Computed values

At the HSE06 level, Al4As3In3P4 [No. 160] shows a calculated minimum direct energy gap of 1.512 eV. At the GLLB-SC level, MgGa2HfO6 [R3] (+3% uniaxial strain along [0001], other dimensions held) shows a calculated minimum direct energy gap of 5.797 eV. According to B1WC, lanthanum yttrium oxide [No. 74] has a calculated minimum direct energy gap of 5.085 eV. According to r2SCAN, NaNbS2 [P-6m2] has a calculated minimum direct energy gap of 1.534 eV. At the MN15 level, tetragonal BiOBr [P4/nmm] (-3% biaxial strain in the (001) plane) shows a calculated minimum direct energy gap of 5.368 eV and a median optical transition energy of 8.451 eV. As measured, unstrained BiOBr (P4/nmm) has a smallest direct gap of 3.0 eV (293 K, optical absorption). According to r2SCAN, AsKS3 [No. 71] has a calculated minimum direct energy gap of 1.523 eV. According to RS-DDH+SOC, C2H3P [No. 36] (cell parameters taken from C2H3As) has a calculated minimum direct energy gap of 6.466 eV. According to HSE06, Ba3O7Sn2 [No. 65] ((100)-plane biaxial strain: -1.6%) has a calculated minimum direct energy gap of 3.717 eV. At the HSE06 level, ordered In0.8Ga0.2N [No. 119] shows a calculated minimum direct energy gap of 0.786 eV. Experimentally, In0.8Ga0.2N (alloy, P63mc) has a band gap of 0.98 eV (film, 10 K, photoluminescence). According to HSE06+D3(BJ), Hf4S10Sn [No. 12] has a calculated minimum direct energy gap of 1.980 eV. At the PBEsol level, MgHgSe2 [C2/c] shows a calculated minimum direct energy gap of 1.362 eV. According to HSE06, As4LaSc3Te4 [No. 6] has a calculated minimum direct energy gap of 0.392 eV. According to DD-RSH-CAM, Cl4I2K2Se [No. 139] has a calculated minimum direct energy gap of 3.103 eV. At the GFN1-xTB (tight binding) level, CGe2Si5 [No. 25] (remark: doubtful: the gap is so narrow that the bands may be crossed or inverted) shows a calculated minimum direct energy gap of 0.027 eV. At the HSE06 level, rock-salt SrO [Fm-3m] shows a calculated minimum direct energy gap of 4.882 eV and a harmonic mean of the directional hole effective masses of 0.843 m0. In the lab, SrO (Fm-3m) shows a smallest direct gap of 5.79 eV (NaCl structure, 2 K, at X). According to r2SCAN50, Pb2SnSTe2 [I4/mmm] (at 4.5 GPa) has a calculated minimum direct energy gap of 1.781 eV. According to evGW0@r2SCAN, Mg2SnTe4 [No. 121] has a calculated minimum direct energy gap of 2.694 eV. According to HSE06@PBE, NaMgSb [P4/nmm] has a calculated minimum direct energy gap of 1.747 eV. According to HSE06, PbTiP2O8 [C2/m] (on the lattice of CaTiP2O8) has a calculated minimum direct energy gap of 3.858 eV. According to HSEsol, Ag2LiSbTe4 [No. 121] has a calculated minimum direct energy gap of 0.735 eV. At the DD-PBE0 level, C26H18Se2 [P-1] (at 4 GPa) shows a calculated minimum direct energy gap of 3.136 eV. At the HSE06 level, Al6AsN2P3 [No. 156] shows a calculated minimum direct energy gap of 0.192 eV. At the r2SCAN level, TiSiO4 [I41/a] (+3% uniaxial strain along [110]) shows a calculated minimum direct energy gap of 2.782 eV. At the HSE06 level, HfSe4Te [No. 10] shows a calculated minimum direct energy gap of 1.218 eV. According to HSE06, orthorhombic-I zirconium dioxide (applied [010]–[001] shear of +1.5%) has a calculated minimum direct energy gap of 5.533 eV. In the lab, unstrained ZrO2 (monoclinic, P21/c) shows a smallest direct gap of 5.3 eV (electron energy loss spectroscopy). According to HSE06, MoPt2Se5Te [No. 8] has a calculated minimum direct energy gap of 0.491 eV. At the HSE06 level, Cu2Se3Si [No. 36] shows a calculated minimum direct energy gap of 1.871 eV and a median optical transition energy of 5.734 eV. At the HSE06 level, Mg3Cd2ZnTe6 [P3m1] shows a calculated minimum direct energy gap of 1.928 eV and a harmonic mean of the directional hole effective masses of 0.399 m0. At the B1WC level, BaSb3 [No. 14] shows a calculated minimum direct energy gap of 1.298 eV. At the HSE06 level, MgSSe2Zn2 [No. 156] shows a calculated minimum direct energy gap of 1.504 eV. At the SCAN level, Au2Se3Si [No. 36] shows a calculated minimum direct energy gap of 1.721 eV. According to r2SCANh, RbS2Yb [No. 194] (remark: 4f levels left out) has a calculated minimum direct energy gap of 4.138 eV.